Computed values

We ran SevenNet-l3i5 (machine-learned potential) on C3Si (Pmma) (remark: doubtful: it relaxed to a cell whose proportions differ from the given one's by over 8%) and found that its enthalpy of formation is 0.44 eV per atom.
We ran r2SCAN on the barium gold copper phosphide Ba2AuCuP2 (P-6m2, #187) and found that its ρ is 6.697 g/cc, its nearest-neighbor distance averaged over all atoms is 2.781 angstrom, its lattice parameter a is 4.316 angstrom, its lattice parameter c is 9.178 angstrom and its mean Au-site bond distance (CN = 3) is 2.492 angstrom.
We ran HSE06 on the barium lanthanum niobium oxide Ba2LaNbO6 (I4/m, #87) (uniaxial [100] strain of +0.8%) (remark: without LO-TO splitting) and found that its top zone-centre optical mode is 782 cm-1.
When Sn3S5Se (P31m, #157) ((0001)-plane biaxial strain: +0.75%) is calculated with r2SCAN+D3(BJ), the volume is 23.8 Å3/atom.
When the Ti-Co-Al compound TiCo2Al3 (P4/mmm, #123) is calculated with rSCAN, the calculated band gap is 0.00 eV.
We ran PBEsol on zinc-blende MgSe (F-43m) (+1.2% biaxial strain in the (111) plane) and found that its total energy per atom referenced to zero strain is 1.863 meV/atom and its average in-plane normal stress (+ tensile, − compressive) is 0.968 GPa.
Measurements on unstrained BAs (zinc blende, F-43m) find a highest zone-centre phonon of 698 cm⁻¹ (single crystal, 294 K, Raman spectroscopy). When c-BAs (uniaxial [001] strain of +3%) is calculated with HISS (remark: without LO-TO splitting), the top zone-centre optical mode is 729 cm-1.
We ran r2SCAN on the yttrium indium telluride YInTe2 (R-3m, #166) (remark: doubtful: the gap is so narrow that the bands may be inverted) and found that its directionally averaged hole effective mass (harmonic mean) is 0.160 mₑ.
When Ca4BiTe2I (I4/mmm) is calculated with HLE16, the average ε∞ is 6.254 and the n∞ (orientational average) is 2.501.
When B5N4As (I-4, #82) is calculated with GLLB-SC, the calculated band gap is 4.60 eV.
When the tantalum titanium nitride Ta4TiN5 (P-6m2, #187) is calculated with LDA, the density of states N(E) averaged over approximately EF ± 0.2 eV is 0.307 states/eV per atom.
We ran PBEsol on Sn2Ge3SiN8 (R3m) (+0.75% uniaxial strain along [0001]) (remark: without LO-TO splitting) and found that its top zone-centre optical mode is 868 cm-1.
When Cd2SSe (P-4m2) (+3% biaxial strain in the (110) plane) is calculated with r2SCAN, the lattice parameter a is 4.220 angstrom, the lattice parameter c is 6.187 angstrom, the ρ is 5.078 g/cc, the nearest-neighbor distance averaged over all atoms is 2.596 angstrom, the shortest Cd–neighbor distance in the first coordination shell is 2.575 angstrom and the largest Cd–ligand distance in the first coordination shell is 2.658 angstrom.
When the barium strontium oxide Ba2SrO3 (Immm, #71) is calculated with PBEsol, the enthalpy of formation is -2.69 eV per atom.
We ran mBEEF on SrSiNb2O8 (C2/m, #12) and found that its enthalpy of formation is -3.01 eV per atom.
We ran OFR2 on MgHgC4N4S4 (I-4, #82) (remark: doubtful: it relaxed to a cell whose proportions differ from the given one's by over 8%) and found that its enthalpy of formation is -0.07 eV per atom.